Calculated properties

* BaCd2As2 [I4/mmm]: r2SCAN theoretical min. direct gap 0.60 eV; vs experiment: BaCd2As2 (P-3m1): band gap 0.73 eV (powder, photoluminescence)
* K2LiVO4 [I-4]: QSGW E_g^dir (QSGW) 8.08 eV
* Sr2OBr2 [Ibam]: r2SCAN+rVV10 D_calc 4.33 g/cm3, decomposition energy (negative if stable) 17 meV atom⁻¹, cohesive energy E_c 4.64 eV per atom
* Ba2 F6 Mg1 [I4/mmm, No. 139]: r2SCAN, of the electrons alone optical anisotropy Δn 0.011, optical index n 1.556